crystal	space group	case	functional	volume per atom [A^3/atom]	experimental value
OsWB₄	Pmma, No. 51	-	DFT (PBE)	9.3	-
BaLiBr₃	Cmcm, No. 63	-	DFT (r2SCAN)	29.2	-
CaCO₃ (calcium carbonate)	P321, No. 150	-	DFT (PBE)	12.7	CaCO3 (R-3c): volume 12.29 Å³/atom (298 K, diffraction)
FeSbO4	P-421m	-	r²SCAN+U	11.1	-
SrZnHf2O6	R3	-	DFT (r2SCAN)	12.7	-
Ga₃IrTh₂	Pmma, No. 51	non-spin-polarized	DFT (PBE)	21.9	-
MnIrTe	F-43m	-	DFT (r2SCAN)	19.5	-
Zr5MnTl3	P63/mcm	-	DFT (r2SCAN)	22.1	-
Cr₂LiO₄	C2/m, No. 12	-	PBE+U	10.4	-
SrCs₄Cl₆	R-3c, No. 167	-	r²SCAN+rVV10	37.2	-
Mo₂MnO₇	R-3, No. 148	-	DFT (r2SCAN)	19.2	-
Ba₂NaNCl₂	P-3m1, No. 164	-	r²SCAN+rVV10	25.4	-
B2O3	Aea2	no spin	DFT (r2SCAN)	7.3	B2O3 (P3121): volume 9.05 Å³/atom (diffraction)
YbTaO₄ (ytterbium orthotantalate)	P2/c, No. 13	-	DFT (r2SCAN)	11.9	volume 11.96 Å³/atom (diffraction)
ordered CsI₀.₅Cl₀.₅O₂	P4/mmm, No. 123	non-spin-polarized	DFT (r2SCAN)	20.5	-
Cs₂PoCl₆	P6₃mc, No. 186	-	r²SCAN+rVV10	31.6	-
MgCl₂ (anhydrous magnesium chloride)	P-3m1, No. 164	-	DFT (PBE)	26.5	volume 22.68 Å³/atom (diffraction)
ZnCaH₄	Cmcm, No. 63	-	DFT (r2SCAN)	12.1	-
MoVN₂	P6₃/mmc, No. 194	-	DFT (PBE)	9.3	-
Al₂Si₂O₅F₄	P1, No. 1	-	DFT (r2SCAN)	10.9	-
gamma-magnesium silver antimonide	-	-	DFT (PBE)	23.7	MgAgSb (I-4c2): volume 22.27 Å³/atom (diffraction)
FeCl3	C2/m	-	DFT (r2SCAN)	25.3	FeCl3 (R-3): volume 23.12 Å³/atom (diffraction)
AlInBeS₄	Pnma, No. 62	-	DFT (r2SCAN)	18.6	-
Na3Cr4F12	R-3	-	r²SCAN+U	13.1	-
PtGeI₆	R3, No. 146	-	rev-vdW-DF2	35.4	-
Al₂MgSiAs₄	Cmc2₁, No. 36	-	DFT (r2SCAN)	23.2	-
CoBaSe₂	P4/nmm, No. 129	-	DFT (r2SCAN)	25.5	-
EuBr₂ (europous bromide)	Fm-3m, No. 225	-	r²SCAN+rVV10	32.3	-
MnO	Amm2	-	r²SCAN+U	13.0	MnO (Fm-3m): volume 10.96 Å³/atom (diffraction)
AcF₃ (actinium(III) fluoride)	P6₃/m, No. 176	-	DFT (r2SCAN)	18.6	-
WHgPb₂O₆	P-1, No. 2	-	DFT (r2SCAN)	17.2	-
Cu6NiS7	P3m1	-	DFT (r2SCAN)	16.9	-